## C6H8N10O10 in P-1, +1% biaxial strain in the (001) plane
r²SCAN+D3(BJ) results
E_strain: 0.193 meV/atom
⟨σ∥⟩ (tension positive): 0.316 GPa

## In2SnF6 in C2/m
RS-DDH results
calculated min. direct gap: 3.896 eV
median photon energy hν for optical transitions: 7.043 eV

## β-oxygen (O), at 1.5 GPa
r²SCAN+D3(BJ)+SOC results
net magnetic moment μ: 1.0 Bohr magnetons per atom

## SnCo in Pm-3m, on the lattice of CoAl
PBEsol results
remark: doubtful
largest local spin magnetic moment μ_spin: 0.000 Bohr magnetons

## GaAlS2Se in Cm
HSE06 results
calculated band-gap energy: 2.1 eV

## Al2CuNi3 in P3m1, -1.2% biaxial strain in the (11-20) plane
r2SCAN results
unit-cell edge length a: 2.619 angstrom
cell length c: 11.64 angstrom
theoretical density: 6.971 g/cm³
mean nearest-neighbour (NN) spacing: 2.425 angstrom
distance from nickel to the closest atom in its first coordination shell: 2.408 angstrom
d_max from Ni to its first coordination shell: 2.665 angstrom

## Ga3CuSc2 in P3m1
r²SCAN+D3(BJ)-ATM results
E_f: -0.7 eV/atom

## Ni7W6 in R-3m
r2SCAN results
volume: 13 A^3/atom

## CuMgSe2 in P-6m2
LDA results
density of electronic states g(E) within roughly 0.2 eV on either side of the Fermi level: 0.422 states/eV per atom
avg. Fermi velocity vF: 3.929 10⁵ m/s

## NiO in Fm-3m, +0.8% biaxial strain in the (001) plane
SevenNet-0 (machine-learned potential) results
remark: not the ground state; without LO-TO splitting
maximum zone-center phonon frequency (no LO-TO splitting): 249 1/cm
expt.: NiO (Fm-3m): highest zone-centre phonon = 399 cm⁻¹ (at room temperature, by infrared reflectivity, on a single crystal)

## SeOI2 in P21/m, on the lattice of SOI2
GW (G₀W₀@HSE06) results
calculated min. direct gap: 2.255 eV

## Mn6CrTi5 in Immm, +3% uniaxial strain along [010]
r2SCAN results
unit-cell edge length a: 4.126 angstrom
lattice parameter b: 6.046 angstrom
cell length c: 12.31 angstrom
theoretical density: 6.713 g/cm³
mean nearest-neighbour (NN) spacing: 2.504 angstrom
distance from titanium to the closest atom in its first coordination shell: 2.501 angstrom

## Ti2NbZr3Ge4 in Amm2
PET-MAD-S 1.6 (machine-learned potential) results
volume: 18 A^3/atom

## FeUS3 in Cmcm
EV93 results
calculated band-gap energy: 0.0 eV

## GaBr2I in C2/m, on the lattice of ScBr2I
rev-vdW-DF2 results
orientationally averaged effective hole mass (harmonic average): 1.053 m₀
Voigt–Reuss–Hill shear modulus: 6.94 GPa
E_VRH: 17.36 GPa
νH: 0.252

## Ni2Li in Fd-3m
LDA results
E_f: 0.0 eV/atom

## RuNb3Zr in R3m
WC results
calculated band-gap energy: 0.0 eV

## FeCrSr4O6 in C2/m, +0.8% uniaxial strain along [001]
vdW-DF2 results
remark: doubtful
E_strain: 0.008 meV/atom
applied uniaxial stress (σ > 0 for tension): -0.103 GPa

## Zn5Pb3S8 in P3m1
r2SCAN results
theoretical density: 5.161 g/cm³
mean nearest-neighbour (NN) spacing: 2.443 angstrom
unit-cell edge length a: 3.892 angstrom
cell length c: 29.55 angstrom
mean distance d_avg of the 4 nearest atoms from the Zn site: 2.361 angstrom

## SrSbAsO6 in P-31c
r2SCAN results
median photon energy hν for optical transitions: 10.65 eV
energy difference ΔE with respect to the P312 ordered configuration: -1.385 meV/atom

## Ga2B2P3Sb in R3m, +3% biaxial strain in the (0001) plane
LAK results
orientationally averaged effective hole mass (harmonic average): 0.237 m₀

## K3SeO4F in I4/mcm, +1.5% shear strain between [100] and [001]
PBEsol results
E_strain: 0.283 meV/atom
shearing stress (τ): 0.346 GPa

## 2H-WTe2 in P63/mmc, +0.75% uniaxial strain along [11-20]
r²SCAN+rVV10 results
reflectance (589 nm): 42.55 %
RI at 589 nm: 4.449
extinction coefficient κ (λ = 589 nm): 1.133
RI at 193 nm: 1.408
extinction coefficient κ (λ = 193 nm): 2.091

## Mg5CrNi2O8 in P4/mmm
SevenNet-0 (machine-learned potential) results
volume: 10 A^3/atom

## Al2Ga2Lu3N7 in R3m
PET-OMat-S (machine-learned potential) results
volume: 11 A^3/atom

## LiCN in Cc, at 0.5 GPa
AM05 results
calculated min. direct gap: 4.926 eV

## MgGeO3 in R3, -1.2% biaxial strain in the (0001) plane
PBEsol results
CBM effective mass: 0.32 m₀

## Lu5N3O3 in Pmm2
r2SCAN results
remark: doubtful
orientationally averaged effective hole mass (harmonic average): 1.474 m₀

## TiNb11 in Cmmm
r2SCAN results
remark: doubtful: the k-mesh, or the interpolation on it, may be too coarse
distance from niobium to the closest atom in its first coordination shell: 2.827 angstrom

## IrCrTe in Cmcm, at 6 GPa
MN12-SX results
density of electronic states g(E) within roughly 0.2 eV on either side of the Fermi level: 0.194 states/eV per atom

## Al3InP3As in P3m1
r2SCAN results
volume: 22 A^3/atom

## AlIn6Sb7 in R3m
r2SCAN results
unit-cell edge length a: 4.600 angstrom
cell length c: 78.80 angstrom
theoretical density: 5.410 g/cm³
mean nearest-neighbour (NN) spacing: 2.800 angstrom
distance from indium to the closest atom in its first coordination shell: 2.825 angstrom
d_max from In to its first coordination shell: 2.848 angstrom